Computed values

orthorhombic SrPdO3 (space group Pnma), carriers: electrons
functional: HSE06
least vertical distance from the electrons' band to the next, near its edge, in HSE06, up to 5 eV: 0.00 eV
limited density-of-states mass of the electrons in HSE06: 2.24 mₑ

monoclinic Hf5O2S8 (space group C2/m)
functional: r2SCAN+rVV10
density: 6.39 g/cm³
cohesive energy: 6.43 eV/atom

cubic NiP2(100) surface, NSP calculation
functional: r2SCAN
work function: 4.97 eV

rhombohedral K3TaSeS3 (space group R3m)
functional: r2SCAN
electronic permittivity by r2SCAN: 3.80

hexagonal SrC6H (space group P-6m2)
functional: r2SCAN
resistivity at 300 K: 10.4 μΩ cm

Ta4CN3 (space group P-6m2)
functional: r2SCAN
bulk modulus: 341 GPa

monoclinic InNb2O6 (space group C2/m)
functional: r2SCAN
volume: 13.5 Å³ per atom

In3AlN4 (space group I-42m), (102) surface
functional: r2SCAN+rVV10
surface energy: 1.93 J/m²

triclinic Tl3InSe3 (space group P-1), temperature: 300
functional: Boltzmann equation in r2SCAN+rVV10
mean width of the phonons, as a share of their frequency, at 300 K by the Boltzmann equation in r2SCAN: 10.40 %

orthorhombic BaSr2Be4Si4B4O21 (space group Pmn2_1)
functional: r2SCAN
remark: without LO-TO splitting
highest zone-center phonon frequency: 1316 cm⁻¹

tetragonal Pb12Bi2Se15 (space group I4/m)
functional: r2SCAN+rVV10
electron mass in the lightest direction: 0.21 mₑ
electron mass in the heaviest direction: 0.53 mₑ
electrons' distance to the next band at their edge: 0.58 eV
electrons' least distance to the next band, among the states near their edge: 0.39 eV
distance from the electrons' edge to the other spin's: 0.00 eV
hole mass in the lightest direction: 0.29 mₑ

cubic BeB2 (space group F-43m)
functional: an optimally tuned hybrid (PBE-based)
calculated excess of the least direct gap over the band gap, by the optimally tuned hybrid: 0.23 eV
tuned share of exact exchange at short range: 17.0 %
spread of the Wannier function that it's tuned on: 1.56 Å²

trigonal BaMg2Bi2 (space group P-3m1), temperature: 900, bands: hse06, carriers: holes, doping: 19
functional: AMSET without the carriers' screening of phonons (r2SCAN's bands fitted to HSE06's, with spin-orbit coupling)
Seebeck coefficient with 10¹⁹ holes per cm³ at 900 K by AMSET: 318 μV/K
peak power factor with holes at 900 K by AMSET: 14.7 μW/(cm K²)
peak power factor with holes at 900 K by AMSET along the best axis: 15.5 μW/(cm K²)
ratio of the best axis's peak power factor with holes at 900 K by AMSET to the worst axis's at that doping: 1.1
peak figure of merit with holes at 900 K for an assumed lattice: 0.76

tetragonal Ba6Gd2Te3O18 (space group I4/mmm)
functional: harmonic phonons (r2SCAN, with PBEsol's Born charges)
lowest optical phonon at Γ (negative if imaginary) by r2SCAN: 48 cm⁻¹
highest phonon at Γ without the LO shift by r2SCAN: 753 cm⁻¹
lowest phonon among the waves that double the cell (negative if imaginary) by r2SCAN: 18 cm⁻¹
most imaginary phonon (negative, or 0 if there is none) by r2SCAN: 0 cm⁻¹
top of the phonon spectrum by r2SCAN: 753 cm⁻¹
mean phonon frequency by r2SCAN: 302 cm⁻¹

L12 Fe3Ge(111) surface
functional: r2SCAN
surface energy: 1.79 J/m²

monoclinic PbSiF6 (space group P2/c)
functional: HSE06
calculated least direct gap: 7.76 eV
calculated band gap with spin-orbit coupling: 6.89 eV

orthorhombic Ba2CaLa2Ce3O12 (space group Amm2)
functional: r2SCAN
volume: 16.4 Å³ per atom

tetragonal YC2 (space group I4/mmm)
functional: r2SCAN, at 300 K with vibrations
volume at 300 K with vibrations by r2SCAN: 14.11 Å³ per atom
experimental value: volume = 13.95 Å³/atom (diffraction)

BeAl2O4 (space group Fd-3m)
functional: HSE06
calculated band gap: 8.64 eV
experimental value: BeAl2O4 (Pnma): band gap = 9.0 eV (single crystal, 300 K, estimate from VUV reflection and luminescence excitation spectra)

rhombohedral TiSnO3 (space group R3m)
functional: r2SCANh
formation energy: -2.45 eV per atom

hexagonal Mg(OH)Br (space group P6_3mc)
functional: HSE06
calculated least direct gap: 4.09 eV

orthorhombic Li2SrSiTe2Se2 (space group Fmm2)
functional: r2SCAN+rVV10
formation energy: -1.18 eV per atom

tetragonal Cu(BF4)F (space group P4/n)
functional: r2SCAN+U+rVV10, with HSE06's ε∞
highest vibration at Γ, with the longitudinal shift: 1163 cm⁻¹
total width of the hyperbolic ranges: 216 cm⁻¹

trigonal Mg2AlN2 (space group P-3m1), spin-orbit: if heavy
functional: isotropic Eliashberg theory in r2SCAN
superconducting temperature by isotropic Eliashberg theory in r2SCAN, with any correction for spin-orbit coupling: 0.0 K